compound, space group, system, method, remark, result, experimental value
GdFeO3-type BaZrS3, -, -, RPBE, "of the electrons alone, at long wavelengths", optical refractive index 3.01; birefringence Δn 0.0305, -
Ba2V4Te3O18, C2/c, -, B3LYP, it relaxed far from the starting structure, calculated band gap E_g 4.67 eV, -
rhombohedral LaAlO3, -, -, revPBE+D3, -, elastic constant C33 374 GPa; elastic constant C44 111 GPa; elastic constant C66 87.9 GPa, "C33 = 411 GPa (Brillouin scattering and ultrasound), C44 = 121 GPa (Brillouin scattering and ultrasound), C66 = 93 GPa (Brillouin scattering and ultrasound)"
Ag2MoI4O14, C2/c, -, HSE06, -, a 12.659 Å; unit-cell edge length b 5.804 Å; c lattice constant 17.768 Å; unit cell parameter beta 98.94 degrees, -
pyrochlore Y2Ti2O7, Fd-3m, -, r2SCAN, -, a 10.095 Å, a = 10.089 Å (powder X-ray diffraction)
Cs2CO3, P21/c, -, PBEsol, -, unit-cell edge length b 10.293 Å; c lattice constant 8.022 Å; unit cell parameter beta 96.27 degrees, -
alpha-AgGaO2, -, -, PBE+D3, -, modulus of elasticity in shear (isotropic) 46.4 GPa; aggregate Young's modulus 126 GPa; Poisson's ratio (polycrystalline average) 0.356; elastic constant C11 235 GPa; elastic constant C12 83.8 GPa; elastic constant C13 73.8 GPa, -
cubic spinel Ge3N4, -, -, optB86b-vdW, -, mean atomic volume 10.1 Å³ per atom, -
cryolite (Na3AlF6), -, -, PBEsol, -, ΔE_f -3.13 eV atom⁻¹, formation enthalpy = -3305.4 kJ/mol (298 K)
K3Ta2AsS11, Cc, structure relaxed at the r²SCAN level, r²SCANh, -, calculated minimum vertical gap between the valence and conduction bands 2.81 eV, "optical gap = 2.21 eV (powder, electronic absorption spectroscopy)"
pyrite FeS2, Pa-3, -, HSE06, -, m_spin(Fe) 0.00 μB, -
Ni2P, P-62m, -, PBE+D3, -, mean atomic volume 10.8 Å³ per atom, volume = 11.17 Å³/atom (diffraction)